Calculated properties

Calculations on Na2Zn3(SeO3)4 (C2/c, no. 15) with r²SCAN+D4 yield a ΔHf of -1.34 eV atom⁻¹.

Calculations on gallium nitride (GaN) with optB86b-vdW yield an isotropic shear modulus of 105 GPa, an isotropic modulus of elasticity E of 263 GPa, a Poisson coefficient ν in the isotropic approximation of 0.256, a second-order elastic constant C11 of 333 GPa, a second-order elastic constant C12 of 121 GPa and a second-order elastic constant C13 of 85.5 GPa. In experiments on it, the shear modulus is 123 GPa (isotropic average of measured elastic constants), the Young's modulus is 295 GPa (nanoindentation), the Poisson's ratio is 0.23 (biaxial strain, survey of literature data, x-ray lattice strain), the C11 is 390 GPa (wurtzite), the C12 is 145 GPa (wurtzite) and the C13 is 106 GPa (wurtzite).

With r²SCAN+D4, we obtain for monoclinic tungsten dioxide (P21/c, no. 14) a net spin moment of 0.00 μB per atom.

Calculations on Nowotny chimney-ladder Mn15Si26 with B3LYP (remark: in its own antiferromagnetic order) yield a net spin moment of 0.00 μB per atom.

With DFT (LDA), we obtain for gadolinium orthoferrite (GdFeO3) a spin moment per Gd atom of 6.73 Bohr magnetons and a spin moment per Fe atom of 0.81 Bohr magnetons.

Calculations on LiCa3OsO6 (R-3c, no. 167) with MS2 yield a ΔHf of -2.33 eV atom⁻¹.

Calculations on CdI2-type titanium ditelluride with DFT (PBE) yield a ΔHf of -0.70 eV atom⁻¹. In the lab, TiTe2 (P-3m1) shows a formation enthalpy of -50.9 kcal/mol, or -0.736 eV/atom.

With r²SCAN+D4, we obtain for L21 Ni2HfGa a ΔHf of -0.55 eV atom⁻¹.

Calculations on chalcopyrite AgFeSe2 with vdW-DF3-opt2 (remark: in its own antiferromagnetic order) yield a net spin moment of 0.00 μB per atom.

With rVV10, we obtain for hcp technetium a B0 of 287 GPa. As measured, it has a bulk modulus of 281 GPa.

Calculations on O3-lithium cobalt oxide with revPBE yield a ΔHf of -1.34 eV atom⁻¹. In the lab, it shows a formation enthalpy of -679.6 kJ/mol (powder, 300 K).

With BLYP, we obtain for calcite calcium carbonate a mean atomic volume of 13.0 A^3/atom. As measured, it has a volume of 12.24 Å³/atom (diffraction).

With BEEF-vdW, we obtain for scheelite-type lead tungstate a lattice parameter a of 5.567 Å and a length of lattice vector c of 12.400 Å. In the lab, it shows a = 5.5, c = 12.12 Å (scheelite, single crystal, X-ray diffraction).

With r²SCAN+D3, we obtain for Bi2Hg3S2Cl8 (C2/m, no. 12) a ΔHf of -0.93 eV atom⁻¹.

Calculations on magnesium oxide (MgO) (on the r2SCAN structure) with r²SCANh yield a theoretical band gap of 6.55 eV. Experimentally, it has a band gap of 7.5 eV (cubic).

Calculations on cotunnite-type stannous chloride (Pnma, no. 62) with SCAN yield a lattice parameter a of 7.968 Å, a length of lattice vector b of 4.311 Å and a length of lattice vector c of 9.462 Å. When it is measured, a = 7.793, b = 4.43, c = 9.207 Å (diffraction, on the paper's own axes).